compound  symmetry  system  theory  result  experiment
TiCeS2  P-3m1, No. 164  -  PBE  maximum magnetic moment on an individual atom 0.59 Bohr magnetons; magnetic polarization J 0.00 T; magnitude of the spin polarization at the Fermi level 0.0 %; energy advantage of parallel spin alignment over the best alternative arrangement -2 meV per magnetic atom  -
SrBaB2O5  P-1, No. 2  -  r2SCAN  V/N 15.0 Å3/atom  -
EuCo2As2  I4/mmm  -  r2SCAN  crystallographic density D_x 8.29 g cm⁻³; energy relative to the most stable decomposition products -36 meV/atom; cohesive energy (E_coh) 4.13 eV atom⁻¹; density of states at the Fermi level 0.52 per eV per atom  -
TaTe2 (tantalum ditelluride)  Cm, No. 8  -  r2SCAN+rVV10  maximum magnetic moment on an individual atom 0.31 Bohr magnetons; magnetic polarization J 0.05 T; magnitude of the spin polarization at the Fermi level 69 %; energy advantage of parallel spin alignment over the best alternative arrangement 0.0 meV per magnetic atom  -
RbCsF2  P4/mmm, No. 123  -  G0W0 from r2SCAN (with r2SCAN's spin-orbit coupling added)  calculated min. direct gap (G0W0, incl. SOC) 10.28 eV; calculated G0W0+SOC direct–fundamental gap difference 0.00 eV  -
Cs2AgFeCl6  Fm-3m  -  a test of r2SCAN's magnetic order (no splitting calculated)  HSE06 mean altermagnetic band splitting 0.000 eV  -
beta-hafnium nitride bromide  R-3m, No. 166  -  r2SCAN  V/N 19.1 Å3/atom  HfNBr (Pmmn): volume = 21.12 Å³/atom (diffraction)
La2OSe2  P2_1/c, No. 14  -  HSE06  calculated minimum direct energy gap 3.01 eV; crystallographic density D_x 6.10 g cm⁻³; energy relative to the most stable decomposition products -1 meV/atom  -
AlHo  Pbcm, No. 57  -  r2SCAN  formation energy from the elements -0.48 eV atom⁻¹  -
MgCsSbF6  F-43m, No. 216  -  HSE06  calculated electronic band gap 5.74 eV  -
NaIO3 (sodium iodate)  Pnma, No. 62  -  HSE06  calculated electronic band gap 5.07 eV  -
Tm3Mg5Ir8  Pm-3m  -  r2SCAN  formation energy from the elements -0.60 eV atom⁻¹  -
NiMnSb2  P-3m1, No. 164  -  r2SCAN+rVV10  magnetic moment per atom 0.00 μB per atom  -
AlGa3N4  Pm, No. 6  -  AFQMC on the volume (with the RPA's size correction and r2SCAN's curve)  bulk modulus from auxiliary-field quantum Monte Carlo 191 GPa; AFQMC equilibrium volume 11.21 Å3/atom  -
BeLu2Se4  Fd-3m, No. 227  -  r2SCAN+rVV10  V/N 23.5 Å3/atom  -
BiK6H2I  Fm-3m, No. 225  -  DD-RSH-CAM with spin-orbit coupling  calculated electronic band gap 2.22 eV  -
Mo5B2P  I4/mcm  -  r2SCAN  magnetic moment per atom 0.00 μB per atom  -
Hf3B5C  P-62m, No. 189  -  r2SCAN  V/N 9.7 Å3/atom  -
K2AgNiF6  P4/mbm  -  r2SCAN+U  calculated electronic band gap 0.35 eV  -
Bi3OF7  Cm, No. 8  -  HSE06  calculated minimum direct energy gap 5.41 eV; crystallographic density D_x 6.92 g cm⁻³; energy relative to the most stable decomposition products 42 meV/atom  -
AlTi2B6  P6/mmm, No. 191  -  PBE  crystallographic density D_x 4.07 g cm⁻³; energy relative to the most stable decomposition products 37 meV/atom; cohesive energy (E_coh) 6.41 eV atom⁻¹; density of states at the Fermi level 0.21 per eV per atom  -
Li2Mn2S3O12  Fmm2, No. 42  -  r2SCAN  maximum magnetic moment on an individual atom 4.18 Bohr magnetons; magnetic polarization J 0.00 T; energy advantage of parallel spin alignment over the best alternative arrangement -7 meV per magnetic atom  -
Hg2TlSbTe4  P-3m1, No. 164  -  r2SCAN+rVV10  V/N 34.4 Å3/atom  -
YTl5S4  P2/m, No. 10  -  DD-r2SCANH with spin-orbit coupling  calculated electronic band gap 1.07 eV  -
Be2MnO3  Cc  -  r2SCAN+U  calculated minimum direct energy gap 3.59 eV  -
NbCs2OBr5  Cmcm, No. 63  -  r2SCAN  formation energy from the elements -1.79 eV atom⁻¹  -
La3Ni2O6  I4/mmm  -  r2SCAN  formation energy from the elements -2.78 eV atom⁻¹  -
Fe2Sr3O5Br2  I4/mmm, No. 139  -  r2SCAN+U  V/N 17.1 Å3/atom  volume = 16.56 Å³/atom (diffraction)
PdAg2F6  P-31m, No. 162  -  r2SCAN  V/N 14.2 Å3/atom  -
HfPb2Se4  Pbam, No. 55  -  HSE06+D3  magnetic moment per atom 0.00 μB per atom  -
TiAu  P4/nmm  no spin  r2SCAN  calculated electronic band gap 0.00 eV  -
Ni2SbP3  Pc, No. 7  -  r2SCAN  crystallographic density D_x 5.39 g cm⁻³; energy relative to the most stable decomposition products 154 meV/atom; cohesive energy (E_coh) 3.89 eV atom⁻¹  -